Simulation summary

According to r2SCAN, Zn2Ga3AlO8 (space group R-3m) has a cell length a of 5.862 angstrom, a unit cell dimension c of 14.24 angstrom, a ρ_calc of 5.817 g/cm3, a mean distance to the closest neighbouring atom of 1.947 angstrom, a smallest first-neighbour distance of zinc of 1.959 angstrom and a distance from zinc to the furthest atom in its first coordination sphere of 1.969 angstrom.
At the PBEsol+DMFT level, L12 Fe3Ga (-2% isotropic strain within the (001) plane) shows a largest persistent d-electron local moment in the paramagnet of 1.843 Bohr magnetons and a maximum instantaneous local moment of a d shell of 2.351 Bohr magnetons.
According to r²SCAN+D3(BJ), BiGa3Se6 (space group Pm) has a formation energy of -0.54 eV/atom.
At the LDA level, TiRuCu2 (space group P4/mmm) shows an electronic DOS in a window of about ±0.2 eV centered on the Fermi energy of 0.251 states/eV per atom and a mean carrier speed at the Fermi energy of 3.176 10⁵ m/s.
At the PBEsol level, CoNi5Al2 (space group I4/mmm) shows an electronic DOS in a window of about ±0.4 eV centered on the Fermi energy of 1.029 states/eV per atom, a near-E_F spin polarization of -43.75 %, an arithmetic mean of the Voigt and Reuss shear moduli of 91.49 GPa, a Young's modulus E in the Hill approximation of 238.7 GPa, a highest phonon frequency at q = 0 for the cell used in the calculation of 365.6 cm^-1 and a largest atomic spin magnetic moment of 1.166 Bohr magnetons.
According to RPA@r²SCAN, Sc2HfCu (space group P4/mmm) has a formation energy of -0.09 eV/atom.
At the SevenNet-l3i5 (machine-learned potential) level, Ba2Sn3O8 (space group C2/m) (-0.75% isotropic strain within the (001) plane) shows an E_strained − E_unstrained of 0.699 meV atom⁻¹ and a mean in-plane stress (negative in compression) of -0.887 GPa.
At the r²SCAN+D3(BJ) level, cinnabar-type HgO (+4.5% isotropic strain within the (11-20) plane) (remark: without LO-TO splitting) shows a top zone-centre optical mode of 616 cm^-1.
At the HSE06 level, MnNiPtAl (space group F-43m) (remark: doubtful: the run may have ended in a false, metastable or unconverged electronic or spin state) shows an electronic DOS in a window of about ±0.2 eV centered on the Fermi energy of 0.404 states/eV per atom, a near-E_F spin polarization of -42.64 % and a largest atomic spin magnetic moment of 4.263 Bohr magnetons.
At the LAK level, CsSiO6I (space group P312) shows an average volume per atom of 15.8 Å³/atom.
According to PET-MAD-S 1.6 (machine-learned potential), Pb4CdTeSe4 (space group I4/m) has an elastic stiffness constant C44 of 10.35 GPa, a highest phonon frequency at q = 0 for the cell used in the calculation of 130.9 cm^-1, a ν (Hill average) of 0.311, an isotropic aggregate V_P of 2.970 km s⁻¹, a transverse elastic wave velocity in the polycrystal of 1.555 km s⁻¹ and an elastic-constant Debye temperature T_D of 167.8 K.
According to r2SCAN, MoB3 (space group R-3m) (+2.4% isotropic strain within the (0001) plane) has an ε_⊥ (normal to the (0001) plane) of -1.666 %.
According to PBEsol, Ta2MoN3 (space group R32) has a B_0 of 366 GPa.
At the BEEF-vdW level, τ-MnAl (space group P4/mmm) (+0.5% uniaxial strain along [100]) shows an electronic DOS in a window of about ±0.2 eV centered on the Fermi energy of 0.547 states/eV per atom, a mean carrier speed at the Fermi energy of 4.592 10⁵ m/s, a near-E_F spin polarization of -41.29 %, a largest atomic spin magnetic moment of 2.384 Bohr magnetons, an E_strained − E_unstrained of 0.183 meV atom⁻¹ and a uniaxial stress (+ tensile, − compressive) of 0.987 GPa. When unstrained MnAl (τ, P4/mmm) is measured, the ordered moment is 1.94 μB (for Mn).
According to PBEsol, Sb3S2 (space group R-3m) has an electronic DOS in a window of about ±0.2 eV centered on the Fermi energy of 0.593 states/eV per atom.
At the PBEsol level, NiAs-type MgTe (space group P63/mmc) (+4.5% shear strain between [1-100] and [11-20]) (remark: without LO-TO splitting) shows a top zone-centre optical mode of 307 cm^-1.
According to PBEsol, Ti3Ge (space group I4/mmm) has a formation energy of -0.45 eV/atom.
According to r2SCAN, Sc2GaN3 (space group P-3m1) (+1% isotropic strain within the (0001) plane) has an average volume per atom of 10.9 Å³/atom.
At the PBEsol level, CoZnSi (space group P21/m) (on the lattice of CoAlSi) shows a mean distance to the closest neighbouring atom of 2.299 angstrom and a mean bond length between the Zn site and its 10 nearest neighbours of 2.638 angstrom.
According to r2SCAN, AlNbO4 (space group Cmmm) has an average electron effective mass of 0.92 mₑ.
According to vdW-DF3-opt2, AgGa (space group R-3m) has a computed energy gap of 0.00 eV.
According to rVV10, HfSn2S3Se3 (space group P3m1) has a formation energy of -0.75 eV/atom.
According to MACE-MPA-0 (machine-learned potential), Mg4ZnSSe4 (space group R3m) has a lowest Γ-point phonon frequency excluding acoustic modes (imaginary reported as negative) of 34.67 cm^-1.
According to HSE06, Sr2InO3Cl (space group P4/nmm) has a computed minimum direct band gap of 4.522 eV.
At the r2SCAN level, TaSb4 (space group C2/c) (lattice parameters set to VSb4 values) (remark: doubtful: it relaxed to a cell whose proportions differ from the given one's by over 8%) shows an electronic DOS in a window of about ±0.2 eV centered on the Fermi energy of 0.485 states/eV per atom.
According to r²SCAN+D3(BJ)-ATM, SrCu3S2O2 (space group Amm2) (remark: doubtful: the cell and its end members may not have kept one structure) has a ΔE_mix vs. Cmmm SrCu3O4 and Cmmm SrCu3S4 of 154.7 meV atom⁻¹.
At the BEEF-vdW level, Ti4MoCu3 (space group P4/mmm) shows an average volume per atom of 15.2 Å³/atom.
According to PBEsol, SrMg4Sc (space group F-43m) (+0.8% uniaxial strain along [110]) has a lowest Γ-point phonon frequency excluding acoustic modes (imaginary reported as negative) of 108.9 cm^-1.
According to rMS-RPBEl, LiSr2AsO (space group P4/mmm) (remark: doubtful: the gap is so narrow that the bands may be inverted) has an average electron effective mass of 0.21 mₑ.
At the PBEsol level, HP-clinoenstatite MgSiO3 (-2.25% isotropic strain within the (001) plane) shows an average volume per atom of 9.8 Å³/atom. Measurements on unstrained MgSiO3 (Pbca) find a volume of 10.41 Å³/atom (diffraction).
According to PBEsol, MgGa3 (space group I4/mmm) has a phonon-limited basal-plane resistivity at 300 K of 9.676 micro-ohm cm, a ρ_c (phonon-limited, 300 K) of 10.43 micro-ohm cm, a total EPC strength λ of 0.880 and an electron mean free path at 300 K of 7.778 nm.
At the HSE06 level, NaGaGeSeS3 (space group P1) shows a ΔE_mix vs. I-4 NaGaGeS4 and I-4 NaGaGeSe4 of 0.666 meV atom⁻¹.